Calculated properties

PET-OMAD-S (machine-learned potential) gives CaAl2Si2-type As2BaCd2 a bulk modulus of 47 GPa.

Experiment gives unstrained TeZn (zincblende, F-43m) a bulk modulus of 51 GPa. PBEsol gives TeZn ((001)-plane biaxial strain: +3%) a bulk modulus of 46 GPa.

PET-OMAD-S (machine-learned potential) gives ordered AuAl1.5Ga0.5 (Pn-3m) a bulk modulus of 97 GPa.

PBEsol gives AlCuTi (P3m1) a bulk modulus of 115 GPa.

PET-OMAD-S (machine-learned potential) gives maldonite (Au2Bi) a bulk modulus of 120 GPa.

PET-OMAD-S (machine-learned potential) predicts that Bi2Ca3 (P-3m1) has a bulk modulus of 32 GPa.

PET-OMAD-S (machine-learned potential) gives C15 HfW2 (Fd-3m) a bulk modulus of 215 GPa.

PBEsol predicts that ordered In0.5Al0.5N (I-42d) has a bulk modulus of 167 GPa.

As measured, CuInTe2 (I-42d) has a bulk modulus of 45 GPa (at room temperature). PBEsol predicts that CuInTe2 (I-42d) has a bulk modulus of 51 GPa.

Measurements on NbC (Fm-3m) find a bulk modulus of 307 GPa (initial value from lattice parameter compression, shock-based marker pressure scale, high-pressure X-ray diffraction). LDA predicts that rock-salt NbC (Fm-3m) has a bulk modulus of 334 GPa.

LDA gives RbSnAs (P63mc) a bulk modulus of 31 GPa.

r2SCAN predicts that BSiW2 (P-6m2) has a bulk modulus of 267 GPa.

Experiment gives SnTe (Fm-3m) a bulk modulus of 43.5 GPa (cubic, 300 K). PBE gives β-SnTe a bulk modulus of 38 GPa.

LAK predicts that Al3AsSb2 (P3m1) has a bulk modulus of 57 GPa.

PET-OMAD-S (machine-learned potential) predicts that Li2MgPb (Fm-3m) has a bulk modulus of 29 GPa.

MACE-MPA-0 (machine-learned potential) predicts that NbRu2Ti (P4/mmm) has a bulk modulus of 221 GPa.

LDA predicts that PbTa2O6 (P-31m) has a bulk modulus of 114 GPa.

LDA gives B2 HfRu (Pm-3m) a bulk modulus of 227 GPa.

PET-OMAD-S (machine-learned potential) predicts that LaPb2Sn (P4/mmm) has a bulk modulus of 48 GPa.

PET-MAD-S 1.6 (machine-learned potential) gives Li8TeO3 (Pm-3m) (remark: doubtful: the cell is unstable against strain in DFT) a bulk modulus of 54 GPa.

PBEsol gives B6ScZr2 (R-3m) a bulk modulus of 235 GPa.

PBEsol gives NbIr3 (Pm-3m) a bulk modulus of 347 GPa.

PBEsol gives MoNb (Pm-3m) a bulk modulus of 234 GPa.

Measurements on Al3Sc (Pm-3m) find a bulk modulus of 99 GPa (L1_2, 298 K). PBEsol gives L12 Al3Sc (Pm-3m) a bulk modulus of 92 GPa.